Computed values

## M'-type TaLuO$_{4}$
HSE06 results
theoretical least direct gap: 6.12 eV

## Na$_{2}$BeC$_{2}$O$_{6}$ [C2]
PBE0 results
formation energy: -1.88 eV per atom

## Be15Al2Si2C11 [P3m1]
r²SCAN results
density: 2.69 g/cm³
cohesive energy: 5.49 eV/atom

## AlIrLu [Pnma]
PBE results
net magnetic moment: 0.00 μB per atom

## TiFeRh2 [Fm-3m]
PBE results
largest atomic moment: 3.12 μB
magnetisation: 0.80 T
size of the spin polarisation at Fermi level: 85 %
lead of parallel spins over the best other order: 62 meV per magnetic atom

## Ga$_{2}$Ir$_{2}$Ba [I4/mmm]
r²SCAN results
net magnetic moment: 0.00 μB per atom

## Ni$_{3}$Lu$_{4}$O$_{9}$ [P-1]
r²SCAN results
formation energy: -2.73 eV per atom

## BePt$_{3}$Ti$_{3}$Sb$_{2}$ [P3m1]
r²SCAN results
density: 9.67 g/cm³
cohesive energy: 5.20 eV/atom

## Ge$_{2}$As$_{2}$Te$_{5}$ [P-3m1]
r²SCAN+D4 results
exfoliation energy: 16.6 meV/Å²

## PdNi$_{3}$Hg$_{2}$S$_{6}$ [P-3m1]
r²SCAN+rVV10 results
formation energy: -0.39 eV per atom

## HfMn2 [P63/mmc]
r²SCAN results
largest atomic moment: 3.19 μB
magnetisation: 0.00 T
size of the spin polarisation at Fermi level: 0.0 %
lead of parallel spins over the best other order: -199 meV per magnetic atom

## Mg$_{2}$RbCsF$_{6}$ [Fm-3m]
r²SCAN0 results
theoretical band gap: 10.44 eV

## SnGaCsTe$_{4}$ [I222]
the RPA on the volume (on PBEsol's orbitals) results
volume by the RPA: 41.61 Å³ per atom

## Co$_{2}$AsO$_{4}$F [I4$_{1}$/amd]
r²SCAN+rVV10 results
spin polarisation of a current along its best direction: 0.0 %
largest altermagnetic splitting: 0.00 eV
mean altermagnetic splitting: 0.000 eV
lead of the best altermagnetic order over the best other: -0.4 meV per magnetic atom

## BeFeMnSi [F-43m], NSP calculation
r²SCAN results
formation energy: -0.01 eV per atom

## BeCN$_{2}$ [Pc]
r²SCAN results
formation energy: -0.59 eV per atom

## Mn$_{3}$Ba$_{5}$As$_{2}$F$_{10}$ [P4mm]
r²SCAN+U results
theoretical band gap: 1.65 eV

## Fe$_{2}$NaCsO$_{4}$ [Pc]
r²SCAN results
net magnetic moment: 0.00 μB per atom

## Be$_{6}$CN$_{3}$ [R-3]
r²SCAN results
theoretical least direct gap: 3.08 eV

## Nb$_{2}$TaC$_{3}$ [P6$_{3}$/mmc]
r²SCAN results
net magnetic moment: 0.00 μB per atom

## BiCo3O6 [Cmcm], no spin
r²SCAN+rVV10 results
formation energy: -1.31 eV per atom

## CsCl-type CsF
PBE results
formation energy: -2.52 eV per atom
lab value: CsF (cubic, Fm-3m): formation enthalpy = -553.5 kJ/mol (298 K)

## K2FeO4 [Fd-3m], double counting: following, kelvin: 600
PBEsol+DMFT at 600 K results
magnetic ions' share of the states at the poorer edge of that gap: 46 %

## FeMn$_{2}$SbO$_{6}$ [R3]
r²SCAN+U results
largest atomic moment: 4.17 μB
magnetisation: 0.51 T
lead of parallel spins over the best other order: -99 meV per magnetic atom
lab value: FeMn2SbO6 (ilmenite-type, Fe/Sb disordered, R-3): saturation moment per atom = 0.435 μB (ceramic, 10 K, SQUID magnetometry)